Q: What does PET-OMat-S (machine-learned potential) give for rhombohedral ordered Sn<sub>0.125</sub>Ge<sub>0.625</sub>Si<sub>0.25</sub> (R3m)?
A: The cell volume per atom is 24 Å³ per atom.

Task: estimate the DFT-PBE result for Zn2HfSnN4 (Pc) (-0.75% uniaxial strain along [010]).
Answer: cell volume per atom 14 Å³ per atom

Q: What does MACE-MPA-0 (machine-learned potential) give for hexagonal Cr<sub>3</sub>Fe<sub>3</sub>Ge<sub>2</sub> (P-6m2)?
A: The cell volume per atom is 12 Å³ per atom.

Task: estimate the MACE-MPA-0 (machine-learned potential) result for trigonal TiSiC<sub>2</sub> (P3m1) ((11-20) in-plane biaxial strain of -0.8%).
Answer: cell volume per atom 12 Å³ per atom

Task: estimate the rVV10 result for Ge4SSe2Te (Pm) (+1.5% biaxial strain in the (001) plane).
Answer: cell volume per atom 26 Å³ per atom

Experimentally, AlN (P63mc) has a volume of 10.43 Å³/atom (diffraction).
Q: What does DFT (LDA) give for AlN (Fm-3m)?
A: The cell volume per atom is 8 Å³ per atom.

Task: estimate the DFT-PBEsol result for Bi<sub>2</sub>Os<sub>2</sub>O<sub>7</sub> pyrochlore.
Answer: cell volume per atom 13 Å³ per atom

Task: estimate the GFN1-xTB (tight binding) result for orthorhombic NbWMo<sub>2</sub>Se<sub>8</sub> (Pmm2) ((010) in-plane biaxial strain of -1.6%).
Answer: cell volume per atom 18 Å³ per atom